Computed values

With LDA, we obtain for cubic RhKCs2H6 in Fm-3m a computed VBM–CBM gap of 2.6 eV.
Calculations on monoclinic Al6InSb3As4 in C2/m with GGA-PBEsol yield a computed VBM–CBM gap of 0.0 eV.
With HISS, we obtain for tetragonal NiGe in P4/nmm ((110) in-plane biaxial strain of -4.5%, no out-of-plane cell relaxation) a computed VBM–CBM gap of 0.0 eV.
With HSE, we obtain for tetragonal CdRh5 in P4/mmm (+2.4% strain along the [110] axis, no transverse cell relaxation) a computed VBM–CBM gap of 0.0 eV.
Calculations on zinc-blende GaN in F-43m with BEEF-vdW yield a computed VBM–CBM gap of 1.6 eV. Experimentally, GaN (F-43m) has a band gap of 3.23 eV (zincblende, 298 K).
Calculations on trigonal AlB2N2P in P3m1 with HISS yield a computed VBM–CBM gap of 0.0 eV.
With DD-r2SCANH, we obtain for rhombohedral HfSeH2 in R3m a computed VBM–CBM gap of 1.1 eV.
Calculations on γ-InSe ([1-100], [11-20] shear strain component = +2.25%) with evGW@r2SCAN yield a computed VBM–CBM gap of 1.5 eV. Experimentally, unstrained InSe (rhombohedral, R3m) has a band gap of 1.32 eV (indirect).
Calculations on monoclinic Ge5C in P2_1 (uniaxial strain ε = +1.5% along [010]) with AM05 yield a computed VBM–CBM gap of 0.0 eV.
With revPBE0, we obtain for AgCdAsS4 in I-4 (on the lattice of AgZnAsS4) a computed VBM–CBM gap of 3.4 eV.
Calculations on cubic Zn4Mn in Im-3m with HSE (remark: not the ground state) yield a computed VBM–CBM gap of 0.0 eV.
Calculations on rhombohedral ordered In0.5Al0.5P0.25As0.75 in R3m with HISS yield a computed VBM–CBM gap of 2.0 eV.
Calculations on tetragonal VBa2O4 in I4/mmm with optB86b-vdW+U yield a computed VBM–CBM gap of 1.0 eV.
Calculations on ferroelectric TaLiO3 in R3c (under biaxial strain of -1.6% in the (10-10) plane) with GGA-PBEsol yield a computed VBM–CBM gap of 3.8 eV. Experimentally, unstrained TaLiO3 (R3c) has a band gap of 4.53 eV (powder, diffuse reflectance).
Calculations on tetragonal FeMnBaP2 in I-4m2 with rev-vdW-DF2 (remark: doubtful) yield a computed VBM–CBM gap of 0.0 eV.
With evGW0@r2SCAN, we obtain for trigonal TlYGeI6 in P312 a computed VBM–CBM gap of 4.1 eV.
With r2SCANh, we obtain for ZnHfO3 in R3c (on the lattice of ZnTiO3) a computed VBM–CBM gap of 5.8 eV.
With B3PW91, we obtain for monoclinic TiAg2BaF8 in P2/m (under biaxial strain of -0.75% in the (100) plane) a computed VBM–CBM gap of 3.8 eV.
Calculations on monoclinic ordered CdSiP1.5Sb0.5 in C2 (using the Cd2Si2P3As cell parameters) with HSE yield a computed VBM–CBM gap of 1.3 eV.
With PBEsol+DMFT, we obtain for tetragonal SnNi8 in I4/mmm ((001) in-plane biaxial strain of +3%, no out-of-plane cell relaxation) a computed VBM–CBM gap of 0.0 eV.
With HISS, we obtain for monoclinic N in C2/c (external pressure of 6 GPa) a computed VBM–CBM gap of 9.8 eV. Experimentally, N2 (Pa-3) has an optical gap of 8.5 eV (film, 6 K, VUV absorption).
With HSE, we obtain for ZnS in Pmmn a computed VBM–CBM gap of 3.3 eV. Measurements on ZnS (phase not stated) find a band gap of 3.7 eV (bulk).
Calculations on monoclinic ordered Zn0.25Cd0.75Se0.25S0.5Te0.25 in Cm with SOGGA (remark: doubtful: the gap is so narrow that the bands may be crossed or inverted) yield a computed VBM–CBM gap of 0.1 eV.
With HSE, we obtain for CeSnO4 in P4/mmm (-3% biaxial strain in the (001) plane) a computed VBM–CBM gap of 2.3 eV.
Calculations on rhombohedral ordered ZnS0.2Se0.6Te0.2 in R3m with HSE12 yield a computed VBM–CBM gap of 0.0 eV.
With r²SCAN, we obtain for tetragonal Co2ReTi3 in P4/mmm a computed VBM–CBM gap of 0.0 eV.
Calculations on Ta3Rh5 in Cmmm (+1.6% biaxial strain in the (001) plane) with WC yield a computed VBM–CBM gap of 0.0 eV.
With evGW@r2SCAN, we obtain for rhombohedral ReZnO3 in R-3 a computed VBM–CBM gap of 1.4 eV.
With HISS, we obtain for cubic GaCo2Zn in Fm-3m a computed VBM–CBM gap of 0.0 eV.
Calculations on tetragonal Cu3RhMg4 in P4/mmm with HSE yield a computed VBM–CBM gap of 0.0 eV.
With r²SCAN, we obtain for tetragonal SnCaAg2S4 in I-42m a computed VBM–CBM gap of 1.4 eV.
Calculations on ZrHfGeS6 in P3m1 (on the lattice of ZrTiGeS6) with evGW0@r2SCAN yield a computed VBM–CBM gap of 1.3 eV.